Simulation summary

LaYIn$_2$O$_6$ (P4/mmm) | r2SCAN meta-GGA (remark: doubtful) | harmonic mean of the directional hole effective masses: 0.652 m₀
TiMoIr2Co4 (Cmmm) | BEEF-vdW | mean density of states in a window of roughly ±0.2 eV centred on E$_F$: 0.750 states/eV per atom
NbW3Se8 (Imm2) | r²SCAN+rVV10 (remark: doubtful: it includes the strain energy of another functional's geometry) | formation energy: -0.69 eV per atom
NaBiTa$_2$O$_6$ (Fm$\bar{3}$m) | MACE-MPA-0 (machine-learned potential) | formation energy: -2.33 eV per atom
C$_{14}$H$_8$Hg$_2$I$_4$S$_6$ (P$\bar{1}$), +2.25% biaxial strain in the (001) plane | r²SCANh | calculated band-gap energy: 2.68 eV
MnIrCoAl (P4/nmm), +1.6% uniaxial strain along [001] | HSE06 hybrid DFT | mean density of states in a window of roughly ±0.2 eV centred on E$_F$: 0.413 states/eV per atom | degree of spin polarisation around E$_F$: -25.81 % | maximum local spin moment: 3.808 μ_B
MoInO4 (Cmmm) | WC | magnetic moment: 0.17 Bohr magnetons per atom
TiRuO$_3$ (R3c) | r2SCAN meta-GGA | formation energy: -2.27 eV per atom
Ta5Sb (Cmmm) | SCAN (remark: doubtful: it includes the strain energy of another functional's geometry) | formation energy: -0.08 eV per atom
ZrInAl$_2$ (P4/mmm) | GGA-PBEsol | mean density of states in a window of roughly ±0.2 eV centred on E$_F$: 0.509 states/eV per atom | VRH shear modulus G: 47.50 GPa | Hill-averaged Young's modulus: 122.9 GPa | second-order elastic constant C$_{11}$: 143.0 GPa | second-order elastic constant C$_{12}$: 96.12 GPa | second-order elastic constant C$_{13}$: 61.54 GPa
BaAl$_2$SnO$_6$ (R$\bar{3}$) | r2SCAN meta-GGA | harmonic mean of the directional hole effective masses: 1.760 m₀
Ti$_2$ZrGeO$_8$ (I$\bar{4}$2m) | DFT-LDA (remark: doubtful: it includes the strain energy of another functional's geometry) | formation energy: -3.12 eV per atom
C$_{18}$H$_{15}$NO$_2$ (P2$_1$), at 1.5 GPa | rVV10 | average volume per atom: 8.5 A^3/atom; vs experiment: C18H15NO2 (P21) at ambient pressure: volume 9.53 Å³/atom (193 K, diffraction)
TiS$_2$Br$_2$ (C2/m) | r²SCAN+D3(BJ) (remark: doubtful) | electron effective mass: 2.51 m₀
TaPt$_3$ (Pm$\bar{3}$m), -1% biaxial strain in the (110) plane | optB88-vdW | calculated band-gap energy: 0.00 eV
Cd$_2$ZnS$_2$Te (P3m1) | GGA-PBEsol | formation energy: -0.48 eV per atom